With DFT (PBEsol), we obtain for MoW3 (P4/mmm) a density of electronic states g(E) within roughly 0.2 eV on either side of the Fermi level of 0.489 states/eV per atom, an avg. Fermi velocity vF of 5.648 10⁵ m/s, a polarization-averaged intraband plasma energy of 7.396 eV, a basal-plane Drude plasma energy ħω_p of 7.435 eV, a c-axis Drude plasma frequency of 7.317 eV and a mean ρ0 × λ over crystal directions of 8.276 10⁻¹⁶ Ω m². With SCAN+rVV10, we obtain for InPt₂Y₂ (No. 71) a density of electronic states g(E) within roughly 0.2 eV on either side of the Fermi level of 0.505 states/eV per atom. With TASK, we obtain for Ni₅Hf (No. 65) (+3% (100) biaxial strain, out-of-plane dimension fixed) (remark: doubtful: the average over energy may be far from the value at the Fermi level itself, and can even change the other way) a density of electronic states g(E) within roughly 0.2 eV on either side of the Fermi level of 0.997 states/eV per atom. Calculations on ordered PbSi₀.₂₅Ge₀.₇₅ (No. 156) (-0.75% biaxial strain parallel to (101̄0)) with DFT (PBEsol) yield a density of electronic states g(E) within roughly 0.2 eV on either side of the Fermi level of 0.188 states/eV per atom, a strain energy per atom of 0.925 meV/atom and an average in-plane normal stress (+ tensile, − compressive) of -0.634 GPa. With rev-vdW-DF2, we obtain for SnGaAu (No. 216) (same cell size and shape as NiGaSn) a density of electronic states g(E) within roughly 0.2 eV on either side of the Fermi level of 0.259 states/eV per atom and an avg. Fermi velocity vF of 11.19 10⁵ m/s. With LDA (VWN), we obtain for GaZn₂Ti₃ (No. 164) a density of electronic states g(E) within roughly 0.2 eV on either side of the Fermi level of 0.959 states/eV per atom. Calculations on PtHfGe (No. 189) with DFT (PBEsol) yield a density of electronic states g(E) within roughly 0.2 eV on either side of the Fermi level of 0.363 states/eV per atom and a ΔE relative to F4̄3m of 70.53 meV/atom. Calculations on Pd₂Ta (No. 63) (+1.6% (001) biaxial strain, out-of-plane dimension fixed) with DFT (PBEsol) yield a density of electronic states g(E) within roughly 0.2 eV on either side of the Fermi level of 0.627 states/eV per atom, a strain energy per atom of 13.27 meV/atom and an average in-plane normal stress (+ tensile, − compressive) of 8.045 GPa. Calculations on GaCu₃Zr₂ (No. 166) with r²SCAN+D3(BJ)-ATM yield a density of electronic states g(E) within roughly 0.2 eV on either side of the Fermi level of 0.643 states/eV per atom, a spin polarisation in the vicinity of the Fermi level of 9.66 % and a maximum spin magnetic moment on a single atom of 0.837 μ_B. Calculations on HgSbP (No. 156) with sX-LDA yield a density of electronic states g(E) within roughly 0.2 eV on either side of the Fermi level of 0.167 states/eV per atom and an avg. Fermi velocity vF of 5.767 10⁵ m/s. Calculations on GaAuNi₂ (No. 123) (+2.4% (001) biaxial strain, out-of-plane dimension fixed) with DFT (r2SCAN) yield a density of electronic states g(E) within roughly 0.2 eV on either side of the Fermi level of 0.463 states/eV per atom, an avg. Fermi velocity vF of 2.237 10⁵ m/s, a strain energy per atom of 16.72 meV/atom and an average in-plane normal stress (+ tensile, − compressive) of 8.164 GPa. Calculations on PtZrS₄ (No. 8) with DFT (r2SCAN) yield a density of electronic states g(E) within roughly 0.2 eV on either side of the Fermi level of 0.290 states/eV per atom. Calculations on Mo₂Nb₂CN₃ (No. 156) with DFT (r2SCAN) yield a density of electronic states g(E) within roughly 0.2 eV on either side of the Fermi level of 0.262 states/eV per atom. With rMGGAC, we obtain for Si₂CGe (No. 186) (-2.25% biaxial strain parallel to (0001)) a density of electronic states g(E) within roughly 0.2 eV on either side of the Fermi level of 0.161 states/eV per atom. With rev-vdW-DF2, we obtain for NiV₅ (No. 65) (pressurized to 6 GPa) a density of electronic states g(E) within roughly 0.2 eV on either side of the Fermi level of 1.206 states/eV per atom. Calculations on SnGeTe₃ (No. 148) with TASK yield a density of electronic states g(E) within roughly 0.2 eV on either side of the Fermi level of 0.322 states/eV per atom. Calculations on Ga₂Al₂As₃Bi (No. 160) with DFT (PBEsol) yield a density of electronic states g(E) within roughly 0.2 eV on either side of the Fermi level of 0.076 states/eV per atom, a Hill shear modulus of 31.20 GPa, an isotropic Young's modulus in the Voigt–Reuss–Hill (VRH) scheme of 79.87 GPa, a second-order elastic constant C11 of 106.4 GPa, a second-order elastic constant C12 of 41.73 GPa and a second-order elastic constant C13 of 32.56 GPa. Calculations on PdNi2Ga (P4/mmm) with mBEEF yield a density of electronic states g(E) within roughly 0.2 eV on either side of the Fermi level of 0.491 states/eV per atom, an avg. Fermi velocity vF of 3.428 10⁵ m/s, a spin polarisation in the vicinity of the Fermi level of -58.91 % and a maximum spin magnetic moment on a single atom of 0.527 μ_B. With rev-vdW-DF2, we obtain for AlB2-type yttrium disilicide a density of electronic states g(E) within roughly 0.2 eV on either side of the Fermi level of 0.585 states/eV per atom and an avg. Fermi velocity vF of 6.933 10⁵ m/s. Calculations on LaBaTe₂ (No. 166) (+2% biaxial strain parallel to (0001)) with DFT (r2SCAN) yield a density of electronic states g(E) within roughly 0.2 eV on either side of the Fermi level of 0.540 states/eV per atom, an avg. Fermi velocity vF of 4.989 10⁵ m/s, a strain energy per atom of 5.306 meV/atom and an average in-plane normal stress (+ tensile, − compressive) of 1.089 GPa. When BaMn2Sb2 (I4/mmm) is measured, the ordered moment is 3.83 μB (for Mn, at 6 K, by neutron diffraction, on a single crystal). With DFT (r2SCAN), we obtain for BaMn2Sb2 (I4/mmm) (+2% uniaxial strain along [100]) (remark: not the ground state) a density of electronic states g(E) within roughly 0.2 eV on either side of the Fermi level of 0.560 states/eV per atom, a spin polarisation in the vicinity of the Fermi level of -41.89 % and a maximum spin magnetic moment on a single atom of 4.431 μ_B. Calculations on Ti₄Ta₂C₃ (No. 156) with vdW-DF3-opt1 yield a density of electronic states g(E) within roughly 0.2 eV on either side of the Fermi level of 0.977 states/eV per atom. With optPBE-vdW, we obtain for Mo₃Ta₂Ti (No. 123) a density of electronic states g(E) within roughly 0.2 eV on either side of the Fermi level of 1.152 states/eV per atom. Calculations on IrRu₇ (No. 187) with BLYP yield a density of electronic states g(E) within roughly 0.2 eV on either side of the Fermi level of 0.789 states/eV per atom.